Computed values

According to SevenNet-l3i5+D3(BJ) (machine-learned potential), trigonal AlNO4 in No. 154 has a bulk elastic modulus of 74 GPa.
At the PET-OMat-S (machine-learned potential) level, GaTaC2 in P63mc shows a bulk elastic modulus of 152 GPa.
At the SevenNet-l3i5 (machine-learned potential) level, tetragonal CeBa2NbO6 in No. 123 shows a bulk elastic modulus of 123 GPa.
At the r2SCAN meta-GGA level, tetragonal Cd2ZnSSe2 in No. 119 shows a bulk elastic modulus of 59 GPa.
At the DFT-LDA level, rhombohedral ordered SnS0.5Se0.5 in No. 166 shows a bulk elastic modulus of 64 GPa.
According to r2SCAN meta-GGA, wurtzite InAs has a bulk elastic modulus of 57 GPa. Experimentally, InAs (F-43m) has a bulk modulus of 58 GPa.
At the GFN1-xTB (tight binding) level, InN shows a bulk elastic modulus of 77 GPa. As measured, it has a bulk modulus of 126 GPa (powder).
According to GGA-PBEsol, Al2PAs in P-4m2 has a bulk elastic modulus of 79 GPa.
According to PET-MAD-S 1.6 (machine-learned potential), rhombohedral Cd5Zn3S7Se in No. 160 has a bulk elastic modulus of 62 GPa.
According to GFN1-xTB (tight binding), monoclinic Ga2AlPAs2 in No. 8 has a bulk elastic modulus of 60 GPa.
At the PET-OMAD-S (machine-learned potential) level, monoclinic Cd3HgTe2Se2 in No. 6 shows a bulk elastic modulus of 45 GPa.
At the GGA-PBE level, trigonal Al3P2As in No. 156 shows a bulk elastic modulus of 77 GPa.